Calculated properties

LDA run on rocksalt muriate of potash, under an applied pressure of 8 GPa finished: single-crystal elastic constant C44 = 1.24 GPa, ν (Hill average) = 0.386 [expt.: KCl (Fm-3m) at ambient pressure: Poisson's ratio = 0.279 (295 K, Voigt-Reuss-Hill average of measured elastic constants); KCl (rocksalt, Fm-3m) at ambient pressure: C44 = 6.25 GPa]
SevenNet-l3i5 (machine-learned potential) run on TaRuCo2 (P4/mmm, no. 123) finished: single-crystal elastic constant C44 = 59.62 GPa, ν (Hill average) = 0.403, speed of sound (longitudinal, polycrystalline) = 4.738 km/s, polycrystalline transverse sound velocity = 1.911 km/s, elastic Debye temperature θ_D = 272.6 K
PET-OMAD-S (machine-learned potential) run on In2AlP2As (I-4m2, no. 119) finished: single-crystal elastic constant C44 = 39.92 GPa, ν (Hill average) = 0.300, empirically estimated Vickers hardness = 4.623 GPa, speed of sound (longitudinal, polycrystalline) = 4.906 km/s, polycrystalline transverse sound velocity = 2.622 km/s, elastic Debye temperature θ_D = 300.4 K
PET-OMAD-S (machine-learned potential) run on NiCuAl2 (P4/mmm, no. 123) finished: single-crystal elastic constant C44 = 98.20 GPa, ν (Hill average) = 0.342, speed of sound (longitudinal, polycrystalline) = 5.808 km/s, polycrystalline transverse sound velocity = 2.845 km/s, elastic Debye temperature θ_D = 412.5 K
PET-MAD-S 1.6 (machine-learned potential) run on AlB2-type molybdenum diboride finished: single-crystal elastic constant C44 = 144.3 GPa, ν (Hill average) = 0.233, speed of sound (longitudinal, polycrystalline) = 7.415 km/s, polycrystalline transverse sound velocity = 4.377 km/s, elastic Debye temperature θ_D = 700.4 K [expt.: MoB2 (phase not stated): Debye temperature = 534 K (calorimetric, low-temperature heat capacity)]
PBEsol run on ZnCSe3 (R-3c, no. 167) finished: single-crystal elastic constant C44 = 13.93 GPa, ν (Hill average) = 0.344, speed of sound (longitudinal, polycrystalline) = 3.881 km/s, polycrystalline transverse sound velocity = 1.894 km/s, elastic Debye temperature θ_D = 234.0 K
PBEsol run on BaAgAs (P63/mmc) finished: single-crystal elastic constant C44 = 29.47 GPa, ν (Hill average) = 0.244, speed of sound (longitudinal, polycrystalline) = 3.775 km/s, polycrystalline transverse sound velocity = 2.197 km/s, elastic Debye temperature θ_D = 242.8 K
LDA run on GaB2P3 (P3m1, no. 156) finished: single-crystal elastic constant C44 = 79.91 GPa, ν (Hill average) = 0.224, empirically estimated Vickers hardness = 13.20 GPa, speed of sound (longitudinal, polycrystalline) = 8.163 km/s, polycrystalline transverse sound velocity = 4.870 km/s, elastic Debye temperature θ_D = 668.4 K
PET-OMAD-S (machine-learned potential) run on Co4GeSi3 (R3, no. 146) finished: single-crystal elastic constant C44 = 107.0 GPa, ν (Hill average) = 0.283, speed of sound (longitudinal, polycrystalline) = 6.921 km/s, polycrystalline transverse sound velocity = 3.808 km/s, elastic Debye temperature θ_D = 570.3 K
MACE-MPA-0 (machine-learned potential) run on TiAgNiAl (P4mm, no. 99) finished: single-crystal elastic constant C44 = 71.36 GPa, ν (Hill average) = 0.323, speed of sound (longitudinal, polycrystalline) = 5.293 km/s, polycrystalline transverse sound velocity = 2.707 km/s, elastic Debye temperature θ_D = 367.1 K
rev-vdW-DF2 run on carbon (R-3m, no. 166), under an applied pressure of 3 GPa (remark: doubtful: the cell's symmetry or starting geometry may have kept it from a lower structure) finished: single-crystal elastic constant C44 = -311.2 GPa
PET-OMAD-S (machine-learned potential) run on SrCd2Si2 (I4/mmm) finished: single-crystal elastic constant C44 = 32.34 GPa, ν (Hill average) = 0.304, speed of sound (longitudinal, polycrystalline) = 4.137 km/s, polycrystalline transverse sound velocity = 2.195 km/s, elastic Debye temperature θ_D = 261.8 K
MACE-MPA-0 (machine-learned potential) run on NbWCo6 (P-6m2, no. 187) finished: single-crystal elastic constant C44 = 88.38 GPa, ν (Hill average) = 0.305, speed of sound (longitudinal, polycrystalline) = 6.024 km/s, polycrystalline transverse sound velocity = 3.191 km/s, elastic Debye temperature θ_D = 464.9 K
SevenNet-l3i5 (machine-learned potential) run on NbTiMo (I4mm, no. 107) (remark: doubtful: the cell is unstable against strain in DFT) finished: single-crystal elastic constant C44 = 16.79 GPa, ν (Hill average) = 0.430, speed of sound (longitudinal, polycrystalline) = 5.045 km/s, polycrystalline transverse sound velocity = 1.770 km/s, elastic Debye temperature θ_D = 234.5 K
SevenNet-0 (machine-learned potential) run on NbCo2Al (P4/mmm, no. 123) finished: single-crystal elastic constant C44 = 46.88 GPa, ν (Hill average) = 0.405, speed of sound (longitudinal, polycrystalline) = 6.139 km/s, polycrystalline transverse sound velocity = 2.457 km/s, elastic Debye temperature θ_D = 351.4 K
PBEsol run on Sn3Se2Te (P-3m1, no. 164) finished: single-crystal elastic constant C44 = 50.45 GPa, ν (Hill average) = 0.257, speed of sound (longitudinal, polycrystalline) = 3.829 km/s, polycrystalline transverse sound velocity = 2.191 km/s, elastic Debye temperature θ_D = 239.1 K
PBEsol run on LiNi2Si (Fm-3m, no. 225) finished: single-crystal elastic constant C44 = 125.4 GPa, ν (Hill average) = 0.315, speed of sound (longitudinal, polycrystalline) = 6.474 km/s, polycrystalline transverse sound velocity = 3.367 km/s, elastic Debye temperature θ_D = 515.7 K
PET-OMAD-S (machine-learned potential) run on barium fluorotitanate (R-3m, no. 166), in the unit cell of BaGeF6 finished: single-crystal elastic constant C44 = 18.31 GPa, ν (Hill average) = 0.309, speed of sound (longitudinal, polycrystalline) = 4.705 km/s, polycrystalline transverse sound velocity = 2.474 km/s, elastic Debye temperature θ_D = 343.4 K
PBEsol run on ZnHgSeTe (R3m, no. 160) finished: single-crystal elastic constant C44 = 16.39 GPa, ν (Hill average) = 0.342, speed of sound (longitudinal, polycrystalline) = 3.206 km/s, polycrystalline transverse sound velocity = 1.570 km/s, elastic Debye temperature θ_D = 172.2 K
PBEsol run on chalcopyrite silver gallium disulfide (I-42d, no. 122) finished: single-crystal elastic constant C44 = 26.94 GPa, ν (Hill average) = 0.363, speed of sound (longitudinal, polycrystalline) = 4.606 km/s, polycrystalline transverse sound velocity = 2.137 km/s, elastic Debye temperature θ_D = 260.0 K [expt.: C44 = 24.1 GPa (tetragonal, single crystal, 298 K), Poisson's ratio = 0.37, Debye temperature = 255 K (T → 0 K)]
PET-OMAD-S (machine-learned potential) run on BaAlSi (P-6m2), on the lattice of BaAlGe finished: single-crystal elastic constant C44 = 32.97 GPa, ν (Hill average) = 0.186, speed of sound (longitudinal, polycrystalline) = 4.746 km/s, polycrystalline transverse sound velocity = 2.949 km/s, elastic Debye temperature θ_D = 320.5 K
PBEsol run on rocksalt lanthanum monosulphide finished: single-crystal elastic constant C44 = 23.94 GPa, direction-averaged Drude plasma frequency = 5.866 eV, ρ × λ (directional average) = 10.96 10⁻¹⁶ Ω m², ν (Hill average) = 0.291, speed of sound (longitudinal, polycrystalline) = 5.062 km/s, polycrystalline transverse sound velocity = 2.749 km/s
MACE-MPA-0 (machine-learned potential) run on Ti2InB (P63/mmc, no. 194) finished: single-crystal elastic constant C44 = 61.46 GPa, ν (Hill average) = 0.307, speed of sound (longitudinal, polycrystalline) = 5.898 km/s, polycrystalline transverse sound velocity = 3.113 km/s, elastic Debye temperature θ_D = 411.5 K
PET-OMAD-S (machine-learned potential) run on WAs (I41md, no. 109) finished: single-crystal elastic constant C44 = 76.16 GPa, ν (Hill average) = 0.344, speed of sound (longitudinal, polycrystalline) = 4.804 km/s, polycrystalline transverse sound velocity = 2.342 km/s, elastic Debye temperature θ_D = 311.0 K